Compound & Symmetry & System & Functional & Remark & Result & experiment \\
\hline
Al4 Hf1 V2 & I4/mmm & - & HSE06 & - & mean atomic volume 15.5 Å^3/atom & - \\
Au1 La1 O2 & R-3m & on the lattice of AgLaO2 & WC & - & lowest optical phonon frequency at Γ (imaginary shown as negative) 84.19 cm⁻¹ & - \\
Cr1 Ta5 & C2/m & +2% uniaxial strain along [001], other dimensions held & HSE06 & - & calculated band gap 0.00 eV & - \\
Al4 As4 In1 Sb1 & I-4m2 & - & PBEsol & - & me* 0.09 mₑ & - \\
As1 In4 P3 & P3m1 & +2.4% uniaxial strain along [0001] & HSE06 & - & mean atomic volume 26.7 Å^3/atom & - \\
Cd2SnSiAs4 & I-42m & +2.4% uniaxial strain along [100] & r²SCAN+SOC & - & density of electronic states g(E) within roughly 0.2 eV on either side of the Fermi level 0.049 states/eV per atom & - \\
Al1 Ga1 Sb2 & R3m & at 2 GPa & r2SCAN & - & unit-cell parameter a 4.308 angstrom; cell parameter along the c axis 21.09 angstrom; density 5.000 g/cm3; mean distance to the closest neighbouring atom 2.633 angstrom; minimum first-shell coordination distance d_min of Sb 2.630 angstrom; longest Sb bond length in the first coordination shell 2.648 angstrom & - \\
In3 S2 Se2 & C2/m & - & PBEsol & without LO-TO splitting & highest Γ-point phonon frequency 224 cm⁻¹ & - \\
potassium lanthanum fluoride & P4/mmm & - & TM & - & formation energy from the elements -3.82 eV atom⁻¹ & - \\
CuAu-ordered silver indium selenide & P-4m2 & - & PBEsol & - & lowest optical phonon frequency at Γ (imaginary shown as negative) 33.20 cm⁻¹ & - \\
Ni5 P1 Ti1 & P4/mmm & - & vdW-DF-C09 & - & mean atomic volume 11.5 Å^3/atom & - \\
Pb3GeSe4 & P4/mmm & - & r2SCAN & - & calculated band gap 0.42 eV & - \\
lanthanum scandate & Imma & - & HSE06 & - & formation energy from the elements -3.67 eV atom⁻¹ & - \\
K1 Na1 Si2 Tl2 & P4mm & - & PBEsol & - & formation energy from the elements 0.17 eV atom⁻¹ & - \\
N5 Ta3 Ti2 & P-6m2 & - & HSE06 & - & calculated band gap 0.00 eV & - \\
Ca1 Cu1 F6 & R-3 & +0.8% biaxial strain in the (0001) plane & r²SCAN+D3(BJ)-ATM & doubtful: the average over energy may be far from the value at the Fermi level itself, and can even change the other way & density of electronic states g(E) within roughly 0.2 eV on either side of the Fermi level 0.646 states/eV per atom & - \\
Hf1 Nb3 P2 & I4mm & - & PBEsol & - & mean atomic volume 16.1 Å^3/atom & - \\
Ir3 Ni1 Sc4 & I4/mmm & - & PBEsol & without LO-TO splitting & highest Γ-point phonon frequency 334 cm⁻¹ & - \\
ZrSnPtS6 & P3m1 & - & HSE06+D3(BJ) & - & formation energy from the elements -1.00 eV atom⁻¹ & - \\
Mg2 P1 Sb3 Si2 & C2 & - & PBEsol & without LO-TO splitting & highest Γ-point phonon frequency 435 cm⁻¹ & - \\
Hf3 S2 Se2 Te2 & C2/m & - & SCAN+rVV10 & - & mean atomic volume 26.6 Å^3/atom & - \\
cadmium oxide & Fm-3m & +1.6% biaxial strain in the (001) plane, other dimensions held & PBEsol & without LO-TO splitting & highest Γ-point phonon frequency 262 cm⁻¹ & unstrained CdO (rocksalt, Fm-3m): highest zone-centre phonon 262 cm⁻¹ (infrared measurements) \\
γ-InSe & R3m & -1% uniaxial strain along [1-100] & r²SCAN+D3(BJ) & without LO-TO splitting & highest Γ-point phonon frequency 230 cm⁻¹ & unstrained InSe (gamma (layered), R3m): highest zone-centre phonon 227 cm⁻¹ (Raman) \\
As2 Be2 Ca1 & P-3m1 & - & r2SCAN & - & calculated band gap 0.97 eV & - \\